MgPbSSe (space group P3m1) was studied in MACE-MPA-0 (machine-learned potential) (remark: without LO-TO splitting), where its highest optical phonon frequency at Γ equals 301 cm^-1. ordered W0.5Mo0.5N (space group P-3m1) was studied in GGA-PBEsol (remark: without LO-TO splitting), where its highest optical phonon frequency at Γ equals 633 cm^-1. As measured, GaSe0.5S0.5 (alloy, layered hexagonal, P63/mmc) has a highest zone-centre phonon of 340 cm⁻¹ (Raman spectroscopy). ordered GaSe0.5S0.5 (space group R3m) was studied in PBE+D3(BJ) (remark: without LO-TO splitting), where its highest optical phonon frequency at Γ equals 340 cm^-1. Experimentally, unstrained BN (hexagonal, AA' stacking, P63/mmc) has a highest zone-centre phonon of 1366 cm⁻¹ (Raman spectroscopy). w-BN (space group P63mc) (+1.5% uniaxial strain along [11-20]) was studied in GGA-PBEsol (remark: without LO-TO splitting), where its highest optical phonon frequency at Γ equals 1109 cm^-1. MgCo4S6 (space group R-3) was studied in PET-OMat-S (machine-learned potential) (remark: without LO-TO splitting), where its highest optical phonon frequency at Γ equals 421 cm^-1. Measurements on ZrC (Fm-3m) find a zone-centre TO phonon of 13 THz (zone-centre optical mode, TO and LO not distinguished). cubic zirconium(IV) carbide was studied in GGA-PBEsol (remark: without LO-TO splitting), where its highest optical phonon frequency at Γ equals 444 cm^-1. A freestanding sheet of TaS2 (tantalum disulphide) (same cell size and shape as TaSe2) was studied in GGA-PBEsol (remark: without LO-TO splitting), where its highest optical phonon frequency at Γ equals 356 cm^-1. CaLa2S4 (calcium lanthanum sulphide) (space group I-42d) was studied in r2SCAN meta-GGA (remark: without LO-TO splitting), where its highest optical phonon frequency at Γ equals 291 cm^-1. Within DFT-LDA, Ga3Al3As5Sb (space group P3m1) (remark: without LO-TO splitting) is found to have a highest optical phonon frequency at Γ of 379 cm^-1. Within PBE+rVV10L, Zn2NBr (space group P3m1) (same cell size and shape as Zn2NI) (remark: without LO-TO splitting) is found to have a highest optical phonon frequency at Γ of 573 cm^-1. CsCl-type YZn (under biaxial strain of +1% in the (111) plane) was studied in DFT-LDA (remark: without LO-TO splitting), where its highest optical phonon frequency at Γ equals 155 cm^-1. Sr2ZrRuO6 (space group P4/mmm) was studied in SevenNet-0 (machine-learned potential) (remark: without LO-TO splitting), where its highest optical phonon frequency at Γ equals 745 cm^-1. PdPt3GeSi3 (space group Pm) was studied in SevenNet-l3i5 (machine-learned potential) (remark: without LO-TO splitting), where its highest optical phonon frequency at Γ equals 362 cm^-1. FeB-type titanium monosilicide (+3% uniaxial strain parallel to [001]) was studied in GGA-PBE (remark: without LO-TO splitting), where its highest optical phonon frequency at Γ equals 443 cm^-1. Measurements on ZrGeO4 (I41/a) find a highest zone-centre phonon of 802 cm⁻¹ (powder, Raman spectroscopy). Within rigid-ion Morse (force field), ZrGeO4 (zirconium orthogermanate) (space group Pmc21) (remark: doubtful: it relaxed to a cell whose proportions differ from the given one's by over 8%; without LO-TO splitting) is found to have a highest optical phonon frequency at Γ of 912 cm^-1. HfTi2RuO8 (space group Pm) was studied in MACE-MPA-0 (machine-learned potential) (remark: without LO-TO splitting), where its highest optical phonon frequency at Γ equals 729 cm^-1.